{"formula": "YTi2Ir2", "sg": "I4/mmm", "case": "(100) facet, film thickness 4.2 Å", "xc": "DFT (PBEsol)", "E_vac − E_F [eV]": 3.9}
{"formula": "MnCu2In", "sg": "Fm-3m", "case": "(110) facet, film thickness 6.5 Å", "xc": "r2SCAN+rVV10", "remark": "doubtful", "DOS within ~0.2 eV of E_F [states/eV per atom]": 0.414}
{"formula": "ordered Hf0.5Zr1.5CrMn3", "sg": "R3m", "xc": "PBEsol+DMFT", "long-time d-shell moment in the paramagnet (maximum over sites) [Bohr magnetons]": 0.761, "maximum short-time (τ = 0) d-shell moment [Bohr magnetons]": 2.169, "mass enhancement factor": 1.700}
{"formula": "La2AuGe", "sg": "P4/mmm", "case": "(110) surface, 5.1 Å film", "xc": "BEEF-vdW", "DOS within ~0.2 eV of E_F [states/eV per atom]": 1.127}
{"formula": "La2Zn3Ga2", "sg": "C2/m", "xc": "HSE12", "DOS within ~0.4 eV of E_F [states/eV per atom]": 0.419}
{"formula": "LaRh6Ge3As", "sg": "P-6m2", "case": "substitutional Bi on the Ge site (Bi_Ge), site fraction 1/9", "xc": "hybrid DFT (HSE06)", "DOS within ~0.4 eV of E_F [states/eV per atom]": 0.279}
{"formula": "TaSn2", "sg": "I4/mcm", "xc": "PET-OMat-S (machine-learned potential)", "V/N [A^3/atom]": 23, "measured": "TaSn2 (Fddd): volume = 22.04 Å³/atom (diffraction)"}
{"formula": "K2NH5", "sg": "Cm", "xc": "DFT (r2SCAN)", "V/N [A^3/atom]": 16}
{"formula": "MnCo4Ni4", "sg": "I4/mmm", "xc": "DFT (PBEsol)", "cell length a [angstrom]": 7.407, "lattice constant c [angstrom]": 3.476, "mass density [g/cm³]": 9.150, "⟨d_NN⟩ [angstrom]": 2.413, "minimum interatomic distance [angstrom]": 2.378}
{"formula": "ordered ZnS0.375Se0.625", "sg": "R3m", "case": "neutral vacant Se site (Va_Se) (site 4 of 5), 48-atom supercell", "xc": "hybrid DFT (HSE06)", "theoretical largest E_g near the Fermi energy [eV]": 2.376, "theoretical gap between the highest occupied and lowest unoccupied levels [eV]": 2.376}
{"formula": "In2Ga3Al2P7", "sg": "R3m", "xc": "PET-OMat-S (machine-learned potential)", "C44 [GPa]": 36.66, "polycrystalline Poisson's ratio ν (Hill average)": 0.258, "empirically predicted hardness H_V [GPa]": 6.255}
{"formula": "ZnO", "sg": "Pm-3n", "case": "N substituting for O, 1 in 12", "xc": "DFT (r2SCAN)", "net spin magnetization integrated over the cell [Bohr magnetons]": 1, "highest spin magnetic moment among all atomic sites [Bohr magnetons]": 0.360}
{"formula": "ZnSiO3", "sg": "Ibam", "xc": "r2SCAN+D4", "theoretical largest E_g near the Fermi energy [eV]": 4.052, "theoretical gap between the highest occupied and lowest unoccupied levels [eV]": 4.052}
{"formula": "BaZn2Sb2", "sg": "Pnma", "case": "(010) facet, film thickness 9.0 Å", "xc": "r2SCAN+D3(BJ)", "E_vac − E_CBM [eV]": 2.9}
{"formula": "RbNa2As", "sg": "Pmmn", "xc": "PET-MAD-S 1.6 (machine-learned potential)", "remark": "doubtful: it relaxed to a cell whose proportions differ from the given one's by over 8%", "modulus of rigidity (Hill average) [GPa]": 8.89, "VRH-averaged elastic modulus E [GPa]": 22.44, "frequency of the highest optical mode at Γ in the computed cell [cm^-1]": 214.1, "polycrystalline Poisson's ratio ν (Hill average)": 0.262, "polycrystalline longitudinal sound velocity [km s⁻¹]": 3.155, "polycrystalline shear wave velocity [km s⁻¹]": 1.793}
{"formula": "Cd3SSe2", "sg": "P63mc", "case": "neutral vacant Cd site (Va_Cd) (next to 4 Se), 48-atom supercell, referenced to the pure elements", "xc": "SevenNet-l3i5 (machine-learned potential)", "formation enthalpy [eV]": 2.5}